| Formula | Space group | Case | expt. | Method | Remark | Result |
|---|---|---|---|---|---|---|
| Ca2GeO4 | P21/c | - | - | SevenNet-0 (machine-learned potential) | - | lowest optical phonon frequency at Γ (imaginary shown as negative) 57.41 1/cm |
| MnCo₂Mg₃ | P4/mmm | using the MnCo₂Tl₃ cell parameters | - | HISS | - | net spin moment 1.42 μB per atom |
| HfVO₄ | P4/nmm | - | - | PBEsol | - | cell volume per atom 9.6 Å3/atom |
| NiAu₂ | C2/m | at 8 gigapascals | - | r2SCAN | doubtful | cell volume per atom 14.6 Å3/atom |
| ordered In₀.₂₅Al₀.₇₅P₀.₅As₀.₅ | Cmm2 | - | - | PET-MAD-S 1.6 (machine-learned potential) | - | formation energy per atom -0.58 eV/atom |
| Mg₂GdAu | I4/mmm | - | - | TASK | - | density of states N(E) averaged over approximately EF ± 0.4 eV 0.271 states/eV per atom; maximum site-projected spin moment 7.115 μ_B |
| TaW2Mo5 | P42/mmc | - | - | TPSS | - | cell volume per atom 15.9 Å3/atom |
| La₄MoSbSe₂ | P2/m | - | - | r2SCAN | - | formation energy per atom -1.17 eV/atom |
| tetragonal AGS | - | - | - | PBEsol | - | average electron effective mass 0.12 mₑ |
| elemental bismuth-I | - | -0.75% [112̄0] uniaxial strain | unstrained Bi (R-3m): volume = 34.99 Å³/atom (4 K, diffraction) | PBEsol | - | cell volume per atom 34.4 Å3/atom |
| YFeC2 | Amm2 | - | - | r2SCAN | doubtful | lowest optical phonon frequency at Γ (imaginary shown as negative) 107.7 1/cm |
| PdTe5 | C2/m | - | - | r2SCAN | - | cell volume per atom 29.9 Å3/atom |
| PtGe₆Se₃Te₄ | R3m | - | - | r2SCAN+rVV10 | - | cell volume per atom 24.4 Å3/atom |
| AgCu₂Al | Pm | - | - | r2SCAN | - | cell volume per atom 13.8 Å3/atom |
| trigonal elemental selenium | - | - | band gap = 1.8 eV (298 K) | LDA | doubtful: it relaxed to a cell whose proportions differ from the given one's by over 8% | calculated energy band gap 0.19 eV |
| Sc₂MoO₆ | I4̄2m | - | - | GW (G0W0@HSE06) | - | calculated energy band gap 5.27 eV |
| ordered Sb₂S₁.₅SeTe₀.₅ | P3m1 | - | - | evGW0@r2SCAN | - | calculated smallest direct gap 0.781 eV |
| lead hafnium oxide | Amm2 | - | PbHfO3 (Pbam): volume = 14.12 Å³/atom (diffraction) | PBEsol | - | cell volume per atom 14.2 Å3/atom |
| MgCu7O8 | Cm | - | - | r2SCAN | - | cell volume per atom 11.3 Å3/atom |
| Li₂BeSiTe₄ | P1 | - | - | PBEsol | - | cell volume per atom 28.2 Å3/atom |
| RbAsS₃ | Immm | using the CsAsS₃ cell parameters | - | HSE06 | doubtful | average electron effective mass 1.81 mₑ |
| LuInSe₂ | R3m | - | - | PBEsol | - | formation energy per atom -1.21 eV/atom |
| USn₃ | P4/mmm | - | - | PBEsol+SOC | - | density of states N(E) averaged over approximately EF ± 0.4 eV 1.376 states/eV per atom; maximum site-projected spin moment 1.330 μ_B; maximum absolute site-resolved orbital moment m_orb 1.839 μ_B |
| ZrCrCu | P4/nmm | - | - | r2SCAN | not the ground state; doubtful | calculated energy band gap 0.00 eV |